formula, space group, case, theory, result, measured
cubic Na8SeS3, "Pm-3m, no. 221", -, r2SCAN, energy of mixing from Na2Se and Na2S in the Fm-3m structure 3.812 meV/atom, -
tetragonal CuAuSrGe2, "I-4m2, no. 119", -, LDA, calculated band gap 0.0 eV, -
tetragonal BeH2 (beryllium dihydride), "I-42d, no. 122", -, r2SCAN, calculated band gap 5.1 eV, -
Y4HfZrZn6, C2/m, -, MACE-MPA-0 (machine-learned potential), volume 21 Å³/atom, -
rhombohedral AlGaEu2, "R3m, no. 160", -, rVV10, density of states within about 0.2 eV of the Fermi level 3.138 states/eV per atom; mean Fermi velocity 0.688 10⁵ m/s; spin polarisation near the Fermi level 79.94 %; largest spin moment on one atom 6.968 μB, -
orthorhombic GeS2 (germanium disulphide), "Fdd2, no. 43", +0.8% axial strain in the [010] direction, HSE12s, volume 29 Å³/atom, unstrained GeS2 (Fdd2): volume = 24.82 Å³/atom (diffraction)
rhombohedral AlV3Ta2, "R-3m, no. 166", -, r2SCAN+D3(BJ), calculated band gap 0.0 eV, -
tetragonal W3V, "P4/mmm, no. 123", -, r2SCAN, volume 15 Å³/atom, -
rhombohedral AgAs3, "R-3m, no. 166", -, OFR2, density of states within about 0.2 eV of the Fermi level 0.475 states/eV per atom; mean Fermi velocity 8.976 10⁵ m/s, -
chalcopyrite AgAlS2, I-42d, -, HSE06, lattice constant a 5.741 Å; lattice constant c 10.39 Å; density 3.860 g/cm³; mean distance to the nearest neighbour 2.340 Å; mean distance from Ag to its 4 nearest neighbours 2.578 Å, "a = 5.7 Å (chalcopyrite, 300 K), density = 3.94 g/cm³ (chalcopyrite)"
rhombohedral Al2AsSb, "R3m, no. 160", -, SG4, volume 26 Å³/atom, -
Ti4AuGaC2, P-6m2, -, HSE06, volume 14 Å³/atom, -